First-principles data

AgP2BiSe6 (R-3), nanosheet, 1 layer
functional: r²SCAN+D3(BJ)
calculated band gap: 1.87 eV
expt.: bulk AgP2BiSe6 (R-3): band gap = 1.4 eV (powder, 295 K, diffuse reflectance)

ZnCdSn2O6 (R3)
functional: DFT-PBE
bulk modulus: 129 GPa

WC-type VN (11-20) surface (P-6m2), 5.5 Å film
functional: DFT-PBE
surface energy: 3.15 J/m2

fcc Ru, vanadium on a lattice site, 1 in 27
functional: SevenNet-l3i5 (machine-learned potential)
substitution energy: -0.83 eV

SiO2 (P21)
functional: Tersoff (force field)
volume: 15.7 Å³/atom
expt.: SiO2 (P3221): volume = 12.57 Å³/atom (diffraction)

HfAl3 (C2/m), Mo incorporated on the Hf sublattice, 1 in 8
functional: revPBE
remark: doubtful: it includes the strain energy of another functional's geometry
substitution energy: 1.07 eV

ZrN (P63/mmc), neutral Zr monovacancy, 36-atom cell, N-rich
functional: SCAN
remark: doubtful: it includes the strain energy of another functional's geometry
formation energy: 0.40 eV

Ni (0 0 1) surface, 13.9 Å film
functional: DFT-PBE
net magnetic moment: 0.65 μB/atom

Co4HfZrSi4 (P4/mmm), Ge incorporated on the Si sublattice (site 2 of 2), 25% Ge
functional: PBEsol+SOC
density of states within about 0.4 eV of the Fermi level: 0.607 states/eV per atom

Ba2BiSbO4Cl2 (Amm2), neutral Cl vacancy (4-fold site), 30-atom cell
functional: DFT-PBEsol
net spin moment of the cell: 1 μB
largest spin moment on one atom: 0.047 μB

tetragonal LaC2 (0 0 1) surface, 9.8 Å film
functional: DFT-r2SCAN
surface energy: 0.92 J/m2

BiTaSe4 (Cm)
functional: DFT (LDA)
density of states within about 0.2 eV of the Fermi level: 0.351 states/eV per atom